Computed values

crystal & symmetry & system & method & remark & CBM depth below vacuum [eV] & experiment \\
\hline
Cu$_{2}$SnCl$_{6}$ & - & point defect Pd$_\text{Cu}$ in a sheet, 1 in 8 & HSE12s & doubtful & 4.35 & - \\
orthorhombic GeSe(100) slab & Imm2 & 11.3 Å film & PBEsol & - & 4.38 & GeSe (Pnma): electron affinity = 4.27 eV (ionisation energy less the band gap) \\
pyrite-type RuS$_{2}$(110) slab & - & 3.9 Å film & PBEsol & - & 4.70 & - \\
tetragonal Rb$_{2}$CdCl$_{2}$Br$_{2}$(001) slab & I4/mmm & 8.4 Å film & BEEF-vdW & - & 3.15 & - \\